Simulation summary

Ag3PO4 (space group No. 164) (-0.5% uniaxial strain parallel to [11-20]) was studied in r²SCAN+D4, where its mean atomic volume equals 13.6 Å³/atom. In experiments on unstrained Ag3PO4 (P-43n), the volume is 13.68 Å³/atom (diffraction). Within r²SCAN, NaAlS2 (space group No. 5) is found to have a hole effective mass m_h* harmonically averaged over directions of 1.941 m_0. PbZnSeTe (space group No. 9) was studied in LDA, where its calculated bandgap equals 0.74 eV. Ga3N2As (space group No. 156) (+2% biaxial (10-10) strain at constant perpendicular cell length) was studied in r²SCAN, where its lowest optical-branch frequency at the BZ center (negative for an imaginary mode) equals 49.21 1/cm. Ti4RhPd (space group No. 123) was studied in GGA-PBEsol, where its density of states within about 0.2 eV of the Fermi energy equals 0.674 states/eV per atom, its G_Hill equals 71.80 GPa, its isotropic Young's modulus in the Voigt–Reuss–Hill (VRH) scheme equals 188.1 GPa, its elastic stiffness coefficient c11 equals 252.1 GPa, its elastic stiffness coefficient c12 equals 120.9 GPa and its elastic stiffness coefficient c13 equals 134.6 GPa. Within optPBE-vdW, Mg3Al2Se6 (space group R3) is found to have a ΔE_f of -1.13 eV atom⁻¹. Within PBEsol+DMFT, TaNiSi (space group No. 187) is found to have a highest long-lived on-site d-electron moment in the paramagnetic (PM) phase of 0.045 μ_B, a max. instantaneous d moment of 1.003 μ_B and a quasiparticle mass renormalisation of 1.100. Within GGA-PBEsol, CaAu2AgZn2 (space group P-3m1) (-2% biaxial strain in the (0001) plane) is found to have a density of states within about 0.2 eV of the Fermi energy of 0.359 states/eV per atom, a strain energy E_s of 7.381 meV/atom and an average in-plane stress (tensile positive) of -3.470 GPa. Within PET-OMat-S (machine-learned potential), InGa2N3 (space group No. 119) is found to have a lowest optical-branch frequency at the BZ center (negative for an imaginary mode) of 123.2 1/cm, an average lattice thermal conductivity at 300 K of 76.11 W/(m K), a κ_lat ⊥ c at 300 K of 87.03 W/(m K) and an average κ_L at 300 K (isotopically pure) of 85.34 W/(m K). Within DD-RSH-CAM, Ba2MgCdZn2Se6 (space group No. 12) (+1.6% biaxial (010) strain at constant perpendicular cell length) is found to have a calculated minimum direct band gap of 3.271 eV. Within r²SCAN, MgPbSn4Se6 (space group No. 10) is found to have a calculated bandgap of 0.00 eV. Within r²SCAN, In2Ga2SeS3 (space group No. 6) is found to have a mean atomic volume of 29.3 Å³/atom. Zr2TiPt3GeSi2 (space group No. 44) was studied in PET-OMat-S (machine-learned potential), where its transverse acoustic velocity v_T in polycrystalline form equals 2.693 km s⁻¹ and its elastic Debye temperature θ_D equals 337.7 K. SrPdAg4 (space group No. 187) (-2% isotropic strain within the (10-10) plane) was studied in PET-OMAD-S (machine-learned potential), where its strain energy E_s equals 7.727 meV/atom and its average in-plane stress (tensile positive) equals -3.156 GPa. LuTe (space group No. 129) was studied in LDA, where its density of states within about 0.2 eV of the Fermi energy equals 0.483 states/eV per atom and its average band velocity magnitude at E_F equals 5.642 10⁵ m/s. Within r²SCAN+D3(BJ), CdI2-type HfSe2 is found to have a mean atomic volume of 25.2 Å³/atom.